DFT-r2SCAN predicts that B2 IrAl (Pm-3m) (remark: doubtful) has a density of states within about 0.2 eV of the Fermi level of 0.207 states/eV per atom and a mean Fermi velocity of 4.197 10⁵ m/s. PET-MAD-S 1.6 (machine-learned potential) predicts that willemite-II trisilicon tetranitride (at 20 GPa) has a volume of 8.9 Å³ per atom. Experimentally, Si3N4 (P63/m) at ambient pressure has a volume of 10.39 Å³/atom (150 K, diffraction). RPBE predicts that Mn2NiO3 (P-3m1) has a magnetic moment of 0.00 μB per atom. DFT-PBE gives MgGa2S2Se2 (C2) (+1.5% biaxial strain in the (001) plane) a volume of 25.1 Å³ per atom. DFT (LDA) gives NiPd4Pt3Si8 (Pm) (uniaxial strain ∥ [100]: +3%) a lattice constant a of 5.657 Å, a lattice constant b of 3.434 Å, a lattice constant c of 11.79 Å, a density of 9.384 g/cm³, a mean distance to the nearest neighbour of 2.397 Å and a shortest distance from Pt to its first shell of neighbours of 2.373 Å. DFT-r2SCAN gives C4GeSi5 (Imm2) (uniaxial strain ∥ [010]: -3%) a volume of 11.7 Å³ per atom. LAK gives cadmium metastannate (CdSnO3) (C2/m) (-3% biaxial (001) strain at constant perpendicular cell length) an electron effective mass of 0.24 electron masses. DFT-PBE gives Co3NiTi2 (Amm2) a density of states within about 0.2 eV of the Fermi level of 1.136 states/eV per atom.